Calculated properties

When KPt2Al2 intermetallic [#139] is calculated with r2SCAN meta-GGA, the volume per atom is 20 Å³/atom. We ran r2SCAN meta-GGA on lithium vanadium selenide (LiVSe2) [#164] and found that its volume per atom is 19 Å³/atom. Experimentally, MnNb2O6 (Pbcn) has a volume of 11.73 Å³/atom (diffraction). When MnNb2O6 (manganese(II) niobate) [#146] is calculated with DFT (PBE), the volume per atom is 13 Å³/atom. When iron indium gallium sulfide (Fe2In3Ga3S12) [#173] is calculated with r2SCAN meta-GGA, the volume per atom is 22 Å³/atom. We ran DFT (PBE) on iron nickel hydride (Fe2Ni2H) [#123] and found that its volume per atom is 10 Å³/atom. We ran r2SCAN meta-GGA on barium iridium antimonide (BaIrSb) [#109] (NM calculation) and found that its volume per atom is 29 Å³/atom. We ran r2SCAN meta-GGA on Mn3AsN [P-4m2] and found that its volume per atom is 14 Å³/atom. We ran HSE06 hybrid DFT on lutetium silver fluoride (LuAgF4) [#2] and found that its volume per atom is 13 Å³/atom. When rubidium barium molybdenum oxide (Rb2BaMo2O8) [#166] is calculated with r2SCAN+rVV10, the volume per atom is 18 Å³/atom. Experimentally, PtS2 (P-3m1) has a volume of 18.26 Å³/atom (diffraction). We ran optB86b-vdW on PtS2 (platinum(IV) sulfide) [#186] and found that its volume per atom is 19 Å³/atom. When Li3AlH6 (R-3) is measured, the volume is 8.94 Å³/atom (diffraction). When α-lithium hexahydroaluminate is calculated with r2SCAN meta-GGA, the volume per atom is 9 Å³/atom. When TmWIr6 intermetallic [#123] is calculated with r2SCAN meta-GGA, the volume per atom is 15 Å³/atom. In the lab, PdAsSe (P213) shows a volume of 18.87 Å³/atom (diffraction). When PdAsSe [P213] is calculated with DFT (PBE), the volume per atom is 20 Å³/atom. We ran DFT (PBE) on CsBa2TaNb2O8S2 [#123] and found that its volume per atom is 18 Å³/atom. We ran r2SCAN meta-GGA on ThIr2Al2 [P4/nmm] and found that its volume per atom is 18 Å³/atom. When MgAu2In intermetallic [#225] is calculated with r2SCAN meta-GGA, the volume per atom is 19 Å³/atom.